[DFT-PBE] CuLi₂Sn (Fm3̄m): average DOS within approximately ±0.2 eV of the Fermi level = 0.300 states/eV per atom, average electron speed at the Fermi level = 10.27 10⁵ m/s
[DFT-PBEsol] Eu₃FeO (Pm3̄m), -2% (110) biaxial strain: largest local spin magnetic moment μ_spin = 6.644 μB
[PET-MAD-S 1.6+D3(BJ) (machine-learned potential)] IrSbS (Pmn2₁): average volume per atom = 19.2 Å³ per atom [lab value: IrSbS (Pca21): volume 18.23 Å³/atom (diffraction)]
[DFT-r2SCAN] SnC (Fm-3m) (remark: doubtful: it includes the strain energy of another functional's geometry): total energy with respect to the Imm2 structure = 178.0 meV/atom
[PET-OMAD-S (machine-learned potential)] AuIn (Cm): average volume per atom = 20.5 Å³ per atom
[vdW-DF2] PbHgSSe (P3m1), at 2 GPa: average volume per atom = 33.7 Å³ per atom
[GW (G0W0 from PBE)] NbSe2Br2 (C2/m): calculated band gap Eg = 1.27 eV
[DFT-PBE] YbZnS2 (R-3m), at 8 GPa (remark: 4f levels left out): reciprocal of the direction-averaged inverse hole effective mass = 0.631 m_e
[DFT-r2SCAN] Ge3N4 (P31c), +1% biaxial strain in the (0001) plane: a-axis length = 8.303 angstrom, c = 5.910 angstrom, D_calc = 5.156 g/cm3, mean nearest-neighbor separation = 1.840 angstrom, shortest Ge–X distance (X in the first shell) = 1.831 angstrom, longest Ge bond length in the first coordination shell = 1.856 angstrom [lab value: unstrained Ge3N4 (P31c): a = 8.202, c = 5.941 Å (powder); unstrained Ge3N4 (α, P31c): density 5.25 g/cm³]
[PET-OMAD-S+D3(BJ) (machine-learned potential)] W₃MoS₆Te₂ (Pm): bulk elastic modulus = 72 GPa
[MACE-MPA-0 (machine-learned potential)] Sr2RuSnO6 (Fm-3m): Voigt–Reuss–Hill shear modulus = 69.90 GPa, aggregate Young's modulus Y (VRH) = 180.7 GPa, elastic stiffness c11 = 257.0 GPa, elastic stiffness c12 = 88.78 GPa, elastic stiffness c44 = 61.76 GPa, νH = 0.292
[PBE+D3(BJ)] tetragonal BiOCl (P4/nmm), +2% uniaxial strain along [001], other dimensions held (remark: without LO-TO splitting): maximum zone-center phonon frequency (no LO-TO splitting) = 466 cm⁻¹
[HSE06@PBE] InGaSe₂ (R3m): calculated band gap Eg = 0.78 eV
[SevenNet-l3i5 (machine-learned potential)] MgZn₂S₃ (P3m1): average volume per atom = 21.2 Å³ per atom
[DFT-PBE] GeSiN2O (P21), +1% biaxial strain in the (100) plane: average volume per atom = 13.4 Å³ per atom
[DFT-PBE] TiW (P4/mmm): formation enthalpy = 0.15 eV per atom